{"compound": "monoclinic Cu₂SnS₃", "system": "(100) plane strained biaxially by -0.8%", "method": "PBE+D3", "atomic volume [Å³ per atom]": 20, "measured": "unstrained Cu2SnS3 (Cc): volume 20.11 Å³/atom (diffraction)"}
{"compound": "tetragonal K₂TaBiO₆", "space_group": "P4/mmm", "method": "revTPSS", "atomic volume [Å³ per atom]": 14}
{"compound": "GaAlAsSb", "space_group": "Pmm2", "method": "DFT (PBEsol)", "atomic volume [Å³ per atom]": 26}
{"compound": "cubic TiPt₄Al", "space_group": "F4̄3m", "method": "DFT (r2SCAN)", "atomic volume [Å³ per atom]": 17}
{"compound": "Nb2Mo2S5Se3", "space_group": "P3m1", "method": "PBE+D3(BJ)", "atomic volume [Å³ per atom]": 19}
{"compound": "orthorhombic HfSiO₄", "space_group": "Cmmm", "method": "PET-MAD-S 1.6 (machine-learned potential)", "atomic volume [Å³ per atom]": 10, "measured": "HfSiO4 (I41/amd): volume 10.73 Å³/atom (diffraction)"}
{"compound": "BaTiO3", "space_group": "Amm2", "method": "DFT (PBE)", "atomic volume [Å³ per atom]": 14, "measured": "volume 12.85 Å³/atom (diffraction)"}
{"compound": "orthorhombic PtNiSi₂", "space_group": "Pmc2₁", "system": "under 10 GPa", "method": "optB86b-vdW", "atomic volume [Å³ per atom]": 13}
{"compound": "rhombohedral InAlO₃", "space_group": "R32", "system": "(112̄0) plane strained biaxially by +0.8%", "method": "MACE-MPA-0 (machine-learned potential)", "atomic volume [Å³ per atom]": 11}
{"compound": "orthorhombic BaCaTi₂O₆", "space_group": "Pmm2", "method": "DFT (PBEsol)", "atomic volume [Å³ per atom]": 12}
{"compound": "monoclinic VW₂MoSi₈", "space_group": "P2/m", "system": "(010) plane strained biaxially by -2%", "method": "DFT (r2SCAN)", "atomic volume [Å³ per atom]": 13}
{"compound": "YSi2NbO8", "space_group": "I-4m2", "method": "MACE-MPA-0+D3(BJ) (machine-learned potential)", "atomic volume [Å³ per atom]": 11}
{"compound": "Sn5S4Se", "space_group": "Immm", "system": "+1% biaxial strain in the (001) plane", "method": "DFT (PBE)", "atomic volume [Å³ per atom]": 26}
{"compound": "rhombohedral AuSbSSe", "space_group": "R3m", "system": "under 4 GPa", "method": "PBE+D3", "atomic volume [Å³ per atom]": 26}
{"compound": "PrTiO3", "space_group": "R-3c", "system": "+1% biaxial strain in the (0001) plane", "method": "PET-OMat-S (machine-learned potential)", "atomic volume [Å³ per atom]": 13}
{"compound": "rhombohedral Ti₄C₃N", "space_group": "R3̄m", "method": "DFT (PBE)", "atomic volume [Å³ per atom]": 10}